[r2SCAN+rVV10] vacancy-ordered double perovskite cesium hexachlorostannate (#225): volume = 30.2 Å³/atom [lab value: volume 30.78 Å³/atom (diffraction)]